Simulation summary

Ba5SSe4 (Immm) / r²SCAN (remark: without LO-TO splitting) / highest zone-center phonon frequency 194 cm-1
aluminum monotelluride (Fm-3m, #225), uniaxial [001] strain of +1.5%, laterally clamped / MS-PBEl / density of states within about 0.2 eV of the Fermi level 0.433 states/eV per atom / mean Fermi velocity 10.03 10⁵ m/s / energy relative to the unstrained cell 1.682 meV/atom / uniaxial stress, positive in tension 1.507 GPa
NbSnS2Se2 (P-3m1, #164), (0001) plane strained biaxially by +2.4% / r²SCAN / density of states within about 0.2 eV of the Fermi level 0.395 states/eV per atom
D019 Fe3Ga (P63/mmc), +1.6% uniaxial strain along [0001] / PET-OMat-S (machine-learned potential) / volume 12.3 Å³/atom; vs observed: unstrained Fe3Ga (Pm-3m): volume = 12.67 Å³/atom (diffraction)